DFT results

r2SCAN gives chalcopyrite copper aluminum disulfide in I$\bar{4}$2d, no. 122 (+1% uniaxial strain along [001]) an energy difference ΔE with respect to the unstrained lattice of 0.381 meV per atom and an axial stress under uniaxial loading (tensile positive) of 0.672 GPa.
rVV10 predicts that TaWSe$_3$Te in P3m1, no. 156 has a V/N of 23.4 Å3/atom.
r2SCAN+SOC predicts that MnP-type tungsten phosphide in Pnma, no. 62 (+2% uniaxial strain along [100]) has a V/N of 14.7 Å3/atom. As measured, unstrained WP (Pnma) has a volume of 14.39 Å³/atom (diffraction).
PET-MAD-S 1.6 (machine-learned potential) gives NbRuCu$_2$ intermetallic in P4/mmm, no. 123 (remark: without LO-TO splitting) a highest-frequency Γ mode without LO–TO splitting of 236 cm^-1.
r2SCAN+rVV10 gives BaCd$_2$AuZn intermetallic in I4mm, no. 107 a density of states within about 0.2 eV of the Fermi energy of 0.588 states/eV per atom.
r2SCAN+rVV10 gives WSTe in C2/m, no. 12 a formation energy of -0.27 eV/atom.
r2SCAN predicts that CdAl2SeTe3 in P1 (+3% uniaxial strain along [010]) has an energy difference ΔE with respect to the unstrained lattice of 2.706 meV per atom and an axial stress under uniaxial loading (tensile positive) of 0.941 GPa.
r2SCAN gives HgZn3S3Se in R3m a formation energy of -0.76 eV/atom.
PBEsol on HSE06 bands+SOC predicts that MgIn2GeN4 in I-42m has an isotropic average of the electron mobility at T = 300 K of 1085 cm² V⁻¹ s⁻¹, a μ$_e$,ab (300 K) of 1098 cm² V⁻¹ s⁻¹, an electron mobility (∥ c, 300 K) of 1060 cm² V⁻¹ s⁻¹, a one-third of the trace of the hole mobility tensor at 300 K of 51.91 cm² V⁻¹ s⁻¹, a hole mobility within the (001) plane at 300 K of 50.18 cm² V⁻¹ s⁻¹ and an out-of-plane (c-axis) hole mobility at 300 K of 55.38 cm² V⁻¹ s⁻¹.
HSE06 gives the iridium tin telluride IrSnTe$_4$ in C2/m, no. 12 a V/N of 28.0 Å3/atom.
LDA predicts that Ag$_2$HgGeSSe$_3$ in Cm, no. 8 (remark: without LO-TO splitting) has a highest-frequency Γ mode without LO–TO splitting of 343 cm^-1.
LDA predicts that CaLa2Cu in P4mm (remark: doubtful: it includes the strain energy of another functional's geometry) has a formation energy of 0.03 eV/atom.
rVV10 predicts that the zirconium titanium selenide Zr$_2$TiSe$_6$ in C2/m, no. 12 has a density of states within about 0.2 eV of the Fermi energy of 0.151 states/eV per atom, a Voigt–Reuss–Hill shear modulus of 21.84 GPa, an E$_{Hill}$ of 54.42 GPa and a Poisson's ratio ν$_H$ in the Hill approximation of 0.246.
r2SCAN+D3(BJ) gives HfTiZr2S2Se6 in P1 a bulk modulus B$_0$ of 36 GPa.
PBEsol gives Mg2SnTe3 in Immm a V/N of 27.8 Å3/atom.
LAK gives SrSn3S4 in R-3m a V/N of 27.1 Å3/atom.